DFT results

| crystal | symmetry | system | measured | functional | remark | result |
|---|---|---|---|---|---|---|
| Cs₃Na₃O₂Br₂ | Fmmm | - | - | SevenNet-0+D3(BJ) (machine-learned potential) | - | K0 23 GPa |
| ordered Hf₀.₂₅Zr₀.₇₅O₂ | Pmmm | - | - | PBE | - | calculated energy band gap 3.4 eV |
| GaAlB2N4 | Amm2 | +2% uniaxial strain along [100] | - | GW (G₀W₀@PBE) | - | calculated energy band gap 4.5 eV |
| B₅AlP₄As₂ | Cm | - | - | GFN1-xTB (tight binding) | - | K0 134 GPa |
| Mg₂Zn₂Se₃Te | P3m1 | - | - | PBE | - | lowest optical phonon frequency at Γ (imaginary shown as negative) 34.25 cm-1 |
| fergusonite yttrium niobate | - | +2.25% uniaxial strain along [001] | - | SevenNet-0 (machine-learned potential) | - | strain energy per atom 0.692 meV per atom; stress along the uniaxial loading direction (positive for tension) -1.670 GPa |
| Co3Ni2Ag | P-3m1 | on the lattice of Co3Ni2Cu | - | PBE | - | density of states within about 0.2 eV of the Fermi energy 1.052 states/eV per atom; electron spin polarization in an energy window around EF -69.83 %; largest atomic spin magnetic moment 1.755 μ_B |
| copper stannate | R32 | - | - | MACE-MPA-0 (machine-learned potential) | - | lowest optical phonon frequency at Γ (imaginary shown as negative) 90.42 cm-1 |
| YCu₄Al₈ | I4/mmm | +3% uniaxial strain along [110] | - | PET-OMAD-S (machine-learned potential) | - | strain energy per atom 5.377 meV per atom; stress along the uniaxial loading direction (positive for tension) 3.690 GPa |
| WCoNiSi₆ | P3m1 | - | - | MACE-MPA-0 (machine-learned potential) | - | arithmetic mean of the Voigt and Reuss shear moduli 41.59 GPa; Young's modulus (Voigt–Reuss–Hill average) 114.7 GPa; C11 188.0 GPa; C12 129.2 GPa; C13 140.7 GPa; C33 252.0 GPa |
| Rb₆OBr₄ | R3̄c | - | a = 13.078, c = 16.466 Å (diffraction) | PBE | - | crystallographic density Dx 3.261 g cm⁻³; average nearest-neighbor distance 3.045 Å; a 13.36 Å; length of lattice vector c 16.76 Å; mean first-shell distance at the Rb site 2.757 Å |
| yttrium orthoaluminate | R3̄c | - | YAlO3 (perovskite, Pnma): formation enthalpy -3.7589 eV/atom (298 K) | revPBE | doubtful: it includes the strain energy of another functional's geometry | formation energy -3.1 eV atom⁻¹ |
| CaFe₂Ag₃Al₆ | P6/mmm | - | - | PBE | - | largest atomic spin magnetic moment 1.840 μ_B |
| antifluorite rubidium telluride | - | - | - | rev-vdW-DF2 | - | K0 13 GPa |
| Hf2SSe3 | P3m1 | +2% biaxial strain in the (0001) plane | - | r2SCAN+rVV10 | - | lowest optical phonon frequency at Γ (imaginary shown as negative) 21.04 cm-1 |
| Bi₂Sb₂SeS₃Te₂ | - | isolated sheet | - | PET-OMat-S (machine-learned potential) | without LO-TO splitting | top zone-centre optical mode 230 cm-1 |
| ordered ZnSe₀.₅Te₀.₅ | P3m1 | - | - | PET-OMat-S (machine-learned potential) | - | formation energy -0.6 eV atom⁻¹ |
| ordered In₀.₅Sc₀.₅N | P3m1 | at 9 GPa | - | MACE-MPA-0 (machine-learned potential) | - | volume per atom 13 Å³/atom |
| V₂NbMoO₈ | Cmmm | - | - | PBEsol | - | net magnetization 0.3 μB/atom |
| Ga₂AlAs₃ | P3m1 | - | - | r2SCAN+D4 | - | volume per atom 23 Å³/atom |
| In2SeS | Pmn21 | at 2 GPa | - | PBE | - | volume per atom 25 Å³/atom |
| YSc₂N₃ | P3̄m1 | -1.6% biaxial strain in the (0001) plane | - | SCAN | - | calculated energy band gap 0.3 eV |
| ordered Ga₀.₅Al₀.₅N | R3m | +2% biaxial strain in the (11-20) plane | - | PET-MAD-S 1.6 (machine-learned potential) | - | strain energy per atom 11.89 meV per atom; average of the two in-plane principal stresses (tension taken as positive) 8.526 GPa |
| GaAl₂N₃ | Immm | +2% biaxial strain in the (001) plane | - | SevenNet-l3i5+D3(BJ) (machine-learned potential) | - | volume per atom 9 Å³/atom |